Computed values

[PBE] hieratite (potassium silicofluoride), +2% biaxial strain in the (001) plane: mean electronic relative permittivity = 1.835, long-wavelength refractive index (mean over directions) = 1.355, birefringence (extraordinary less ordinary index) = -0.002; vs lab value: unstrained K2SiF6 (Fm-3m): refractive index 1.34 (at 589 nm)
[PBE+D3(BJ)] LiLaO2 (P4/mmm) (remark: doubtful): mean electronic relative permittivity = 4.730, long-wavelength refractive index (mean over directions) = 2.175
[PBE] ordered MgSe0.4Te0.6 (C2/m), +2.25% shear strain between [100] and [010] (remark: doubtful): mean electronic relative permittivity = 8.016, long-wavelength refractive index (mean over directions) = 2.831
[PBEsol] Sr3CdF8 (Pm-3m): mean electronic relative permittivity = 2.388, long-wavelength refractive index (mean over directions) = 1.545, birefringence (extraordinary less ordinary index) = 0.000
[PBE+D3(BJ)] aluminium nitride (AlN) (P63/mmc), started as NiAs type: mean electronic relative permittivity = 5.253, long-wavelength refractive index (mean over directions) = 2.292, birefringence (extraordinary less ordinary index) = 0.041; vs lab value: AlN (P63mc): electronic permittivity 4.6; AlN (wurtzite, P63mc): refractive index 2.2 (300 K)
[PBEsol] In5BP6 (Cm) (remark: doubtful): mean electronic relative permittivity = 12.43
[PBEsol] Ag3I2Br (P-6m2) (remark: doubtful): mean electronic relative permittivity = 7.226
[PBE] Tl3AsSe2S (Cm), +1.6% uniaxial strain along [001], other dimensions held (remark: doubtful): mean electronic relative permittivity = 9.318, long-wavelength refractive index (mean over directions) = 3.053